Q: What does PBEsol give for Ge2TeSe (Pm)?
A: The volume is 24.3 Å³/atom.

Q: What does RPBE give for W7NbC8 (Fm-3m)?
A: The volume is 10.7 Å³/atom.

Task: estimate the PET-OMAD-S (machine-learned potential) result for AlGaSb2 (P-4m2).
Answer: volume 28.8 Å³/atom

Task: estimate the LDA result for GeSb2SeTe3 (R3m).
Answer: volume 28.9 Å³/atom

Q: What does PBE give for LiNa3Cs4Si2O8 (P1)?
A: The volume is 18.3 Å³/atom.

Task: estimate the PBEsol result for marcasite-type copper diselenide.
Answer: volume 18.9 Å³/atom
In experiments on CuSe2 (Pnnm), the volume is 19.43 Å³/atom (diffraction).

Task: estimate the MACE-MPA-0 (machine-learned potential) result for SnSi5 (Pm).
Answer: volume 22.7 Å³/atom

Q: What does PBEsol give for cobalt tetraboride (Pnnm)?
A: The volume is 7.1 Å³/atom.

Task: estimate the r2SCAN result for Ga3Al3In2As8 (C2).
Answer: volume 24.2 Å³/atom

Q: What does r2SCAN give for LaThW2B8 (Amm2)?
A: The volume is 11.5 Å³/atom.

Q: What does PET-OMat-S (machine-learned potential) give for TiHfSi2 (Pmc2_1)?
A: The volume is 16.1 Å³/atom.

Task: estimate the r2SCAN result for Hf2SrBaO6 (Cmcm).
Answer: volume 14.0 Å³/atom

Q: What does PET-OMat-S (machine-learned potential) give for vacancy-ordered double perovskite rubidium hexachlorotitanate?
A: The volume is 29.9 Å³/atom.
Measurements on Rb2TiCl6 (Fm-3m) find a volume of 27.13 Å³/atom (diffraction).

Q: What does PBE+D3(BJ) give for MoWNbS6 (Cm)?
A: The volume is 17.5 Å³/atom.

Q: What does PBE give for AuPt3 (C2/c)?
A: The volume is 16.2 Å³/atom.

Q: What does LDA give for AlGa3B2AsSb5 (Cm)?
A: The volume is 23.2 Å³/atom.